How well do first-principles methods describe NaC6H3O4N2·2H2O (P-1)?

Volume: calculated: r2SCAN 10.09 Å³/atom; r²SCAN+rVV10 9.68 Å³/atom | experiment: 10.24 Å³/atom (295 K, diffraction)